At the PET-OMat-S (machine-learned potential) level, LiSbS2 (C2/c) shows a V/N of 21.5 A^3/atom.
At the BLYP level, PbLa2O4 (Cmcm) shows a V/N of 19.1 A^3/atom.
At the DFT (LDA) level, Cd3MgZn2Te6 (P31m) shows a V/N of 31.3 A^3/atom.
According to MACE-MPA-0 (machine-learned potential), Pd2Pt2Al3Ge (P1) has a V/N of 14.8 A^3/atom.
Measurements on Sn (I41/amd) find a volume of 27.05 Å³/atom (diffraction). According to SevenNet-l3i5 (machine-learned potential), lonsdaleite-type Sn has a V/N of 36.6 A^3/atom.
At the r2SCAN+rVV10 level, BiSbTe3 (R3m) shows a V/N of 33.9 A^3/atom.
According to SevenNet-l3i5 (machine-learned potential), TaSiC2 (R3m) has a V/N of 12.4 A^3/atom.
According to vdW-DF-cx, Mo6RhNi (Pm-3) has a V/N of 14.7 A^3/atom.
When PbF4 (I4/mmm) is measured, the volume is 14.48 Å³/atom (diffraction). At the PBE+D3(BJ) level, PbF4 (I4/mmm) shows a V/N of 15.4 A^3/atom.
At the DFT (r2SCAN) level, Mn4Pt5Ni7 (Cmm2) shows a V/N of 12.9 A^3/atom.
At the DFT (PBEsol) level, AlIn3AsSb3 (R3m) shows a V/N of 31.5 A^3/atom.
At the MACE-MPA-0 (machine-learned potential) level, SiGeCO6 (P2) shows a V/N of 12.5 A^3/atom.
At the DFT (LDA) level, CuAu-ordered GaAlAs2 (P-4m2) shows a V/N of 22.4 A^3/atom.
According to PBE+D3(BJ), SbGaSe2Te (C2/m) has a V/N of 25.4 A^3/atom.
At the GFN1-xTB (tight binding) level, TaSi3C4 (P3m1) shows a V/N of 11.9 A^3/atom.
At the DFT (LDA) level, ordered PbS0.5Se0.5 (P4/nmm) shows a V/N of 26.9 A^3/atom.
According to DFT (PBEsol), CsRbO2 (Imm2) has a V/N of 23.6 A^3/atom.
According to MEAM (force field), CoCu2 (Fm-3m) has a V/N of 14.0 A^3/atom.
According to EAM (force field), W7Ta (P-4m2) has a V/N of 16.8 A^3/atom.
At the PBE+D3(BJ) level, ordered Sn0.5Ge0.5S2 (I4_1/a) shows a V/N of 23.7 A^3/atom.
According to DFT (r2SCAN), Sc3Ga2B4Al3N12 (P3) has a V/N of 9.8 A^3/atom.
According to DFT (r2SCAN), HfSnO4 (I4_1/amd) has a V/N of 13.0 A^3/atom.
At the DFT (PBEsol) level, BaSrNb6O12 (R3m) shows a V/N of 11.9 A^3/atom.
Measurements on CdCl2 (R-3m) find a volume of 24.94 Å³/atom (diffraction). According to rev-vdW-DF2, CdCl2 (R-3m) has a V/N of 24.9 A^3/atom.